Computed values

LiMn₂(PO₄)(P₂O₇) (C2) / r2SCAN / calculated band gap E_g: 0.81 eV
Sr₃Ga₂Ge₄O₁₄ (C2) / HSE06 / calculated band gap E_g: 4.87 eV
LuMoO₄ (P1̄) / HSE06 / calculated band gap E_g: 1.96 eV
ZrI₂ (R3m) / HSE06+D3 / calculated band gap E_g: 0.86 eV; vs measured: ZrI2 (α (β-MoTe2 type), P21/m): band gap = 0.1 eV (approximate, electrical)
SrZrO₃ (Pnma) / r2SCANh / calculated band gap E_g: 5.16 eV
K₂Mg₂O₃ (P2₁/c) / HSE06 / calculated band gap E_g: 4.63 eV
BaPb₃Te₄ (Cmmm) / HSE06 / calculated band gap E_g: 1.49 eV
Li3Zn2F7 (Cmc21) / G0W0 with spin-orbit coupling / calculated band gap E_g: 9.11 eV
YBiO₃ (R3c) / HSE06 / calculated band gap E_g: 4.47 eV; vs measured: YBiO3 (defective fluorite-type cubic, Fm-3m): smallest direct gap = 3.6 eV (film, spectroscopic ellipsometry and optical transmission)
CaVO2 (I41/amd) / r2SCAN+U / calculated band gap E_g: 2.55 eV
AuSiP (R3m) / HSE06+D3 / calculated band gap E_g: 1.31 eV
Sr₂AuGe₃ (Fmmm) / r2SCAN / calculated band gap E_g: 0.00 eV